- TaVCu6Zn4 (space group I4/mmm): DFT (r2SCAN) (remark: without LO-TO splitting) ω_max(Γ) 280 cm-1
- AlGa2PN2 (space group Imm2): PET-OMAD-S (machine-learned potential) (remark: without LO-TO splitting) ω_max(Γ) 602 cm-1
- AlInCdO4 (space group Imma): DFT (PBEsol) (remark: without LO-TO splitting) ω_max(Γ) 648 cm-1
- AlGa2AsSb2 (space group Imm2), at the lattice parameters of Ga2AlPSb2: DFT (r2SCAN) (remark: without LO-TO splitting) ω_max(Γ) 344 cm-1
- pyrochlore Ti2Lu2O7, uniaxially strained by -1% along [001]: DFT (r2SCAN) (remark: without LO-TO splitting) ω_max(Γ) 812 cm-1
- AuTi3 (space group P4/mmm): DFT (r2SCAN) (remark: without LO-TO splitting) ω_max(Γ) 272 cm-1
- SnTa (space group P213): DFT (PBEsol) (remark: without LO-TO splitting) ω_max(Γ) 231 cm-1
- LiThNTe (space group R-3m): DFT (r2SCAN) (remark: without LO-TO splitting) ω_max(Γ) 575 cm-1
- NbInO4 (space group F-43m): SevenNet-0 (machine-learned potential) (remark: without LO-TO splitting) ω_max(Γ) 968 cm-1; vs observed: NbInO4 (P2/c): highest zone-centre phonon = 817 cm⁻¹ (powder, Raman spectroscopy)
- WHfS2Te2 (space group P-6m2): rVV10 (remark: without LO-TO splitting) ω_max(Γ) 357 cm-1
- stannite SnCdCu2S4 (space group I-42m), at 1.5 gigapascals: DFT-LDA (remark: without LO-TO splitting) ω_max(Γ) 353 cm-1
- Hf5CN4 (space group I4/m), at 6 gigapascals: DFT (r2SCAN) (remark: without LO-TO splitting) ω_max(Γ) 629 cm-1
- downeyite (SeO2), (001) plane strained biaxially by -3%, remaining dimensions unchanged: rVV10 (remark: without LO-TO splitting) ω_max(Γ) 868 cm-1
- CdBeSSe (space group P3m1): MACE-MPA-0 (machine-learned potential) (remark: without LO-TO splitting) ω_max(Γ) 517 cm-1
- Ir2PdGa (space group P4/mmm), on the lattice of Ir2NiGa: DFT (PBEsol) (remark: without LO-TO splitting) ω_max(Γ) 289 cm-1
- AuSeCl (space group P-1): r2SCAN+D3(BJ) (remark: without LO-TO splitting) ω_max(Γ) 346 cm-1
- ZnHg2Mg2S5 (space group R3m): DFT (PBEsol) (remark: without LO-TO splitting) ω_max(Γ) 385 cm-1
- BeHgZn2S4 (space group I-42m): DFT (r2SCAN) (remark: without LO-TO splitting) ω_max(Γ) 531 cm-1
- ottemannite (Sn2S3) (space group Pnma), +0.5% uniaxial strain along [010]: PBEsol0 (remark: without LO-TO splitting) ω_max(Γ) 334 cm-1
- ordered CdSe0.6Te0.4 (space group Imm2): PET-OMAD-S+D3(BJ) (machine-learned potential) (remark: without LO-TO splitting) ω_max(Γ) 199 cm-1
- AgRbH2I4 (space group I222): HISS (remark: without LO-TO splitting) ω_max(Γ) 668 cm-1
- ordered BaS0.25Se0.75 (space group Cmmm), biaxial ε∥ = -2.4%, (100) plane: DFT (r2SCAN) (remark: without LO-TO splitting) ω_max(Γ) 191 cm-1
- ordered Hf1.5Ti0.5Ge (space group Fmm2): hybrid DFT (HSE06) (remark: without LO-TO splitting) ω_max(Γ) 272 cm-1
- Ba3As2Sb (space group P-62m): DFT (PBEsol) (remark: without LO-TO splitting) ω_max(Γ) 197 cm-1
- Pd2Ag2Zn (space group I4/mmm): DFT (r2SCAN) (remark: without LO-TO splitting) ω_max(Γ) 214 cm-1
- CuPt (space group Pm-3m): DFT-LDA (remark: without LO-TO splitting) ω_max(Γ) 226 cm-1
- TiCu3LiSe4 (space group P-43m): DFT (PBEsol) (remark: without LO-TO splitting) ω_max(Γ) 351 cm-1
- ScAlN2 (space group P4/nmm), at 4.5 GPa: SOGGA (remark: without LO-TO splitting) ω_max(Γ) 784 cm-1
- BiGaSe (space group P21/m), at the lattice parameters of AlBiSe: rVV10 (remark: without LO-TO splitting) ω_max(Γ) 235 cm-1
- Hg3Cd4S6Se (space group R3m), at 4 gigapascals: DFT (r2SCAN) (remark: without LO-TO splitting) ω_max(Γ) 316 cm-1
- Pb4SSe2Te (space group R3m): DFT (PBEsol) (remark: without LO-TO splitting) ω_max(Γ) 195 cm-1
- BiSbTe5 (space group Cm), -3% uniaxial strain along [010]: DFT-LDA (remark: without LO-TO splitting) ω_max(Γ) 171 cm-1